{"formula": "SrZrN2", "sg": "I-42d", "xc": "DFT-LDA", "calculated minimum direct energy gap [eV]": 2.287}
{"formula": "BrSbSe", "sg": "P6_3mc", "xc": "r2SCAN+D3(BJ)", "calculated minimum direct energy gap [eV]": 1.148}
{"formula": "α-CO", "sg": "P213", "xc": "r2SCAN50", "calculated minimum direct energy gap [eV]": 11.56}
{"formula": "CdPb2SnTe4", "sg": "R-3m", "xc": "HSE", "calculated minimum direct energy gap [eV]": 0.935}
{"formula": "F4Si", "sg": "C2/c", "case": "+2% (001) biaxial strain, out-of-plane dimension fixed", "xc": "rev-vdW-DF2", "calculated minimum direct energy gap [eV]": 7.839}
{"formula": "T-NbO4Y", "xc": "LC-ωPBE", "calculated minimum direct energy gap [eV]": 11.29, "median optical excitation energy [eV]": 15.94, "expt.": "NbO4Y (C2/c): band gap = 4.4 eV (transmittance)"}
{"formula": "ordered In0.25Ga0.375Al0.375P", "sg": "P3m1", "xc": "HSE", "calculated minimum direct energy gap [eV]": 1.921, "direction-averaged hole mass mh (harmonic mean) [m_0]": 0.399}
{"formula": "ordered Al0.8Ga0.2As", "sg": "I-4", "xc": "DD-r2SCANH", "calculated minimum direct energy gap [eV]": 2.733}
{"formula": "Al3K2", "sg": "I4/mmm", "xc": "HSE", "calculated minimum direct energy gap [eV]": 0.866}
{"formula": "Ga2GeO7Sn", "sg": "Cm", "xc": "r2SCANh", "calculated minimum direct energy gap [eV]": 3.622}
{"formula": "C2H12B2N2", "sg": "P2_1/c", "xc": "GW (G0W0 from r2SCAN)", "calculated minimum direct energy gap [eV]": 9.409}
{"formula": "As3Ir2N", "sg": "P2_1", "xc": "BLYP", "calculated minimum direct energy gap [eV]": 0.333}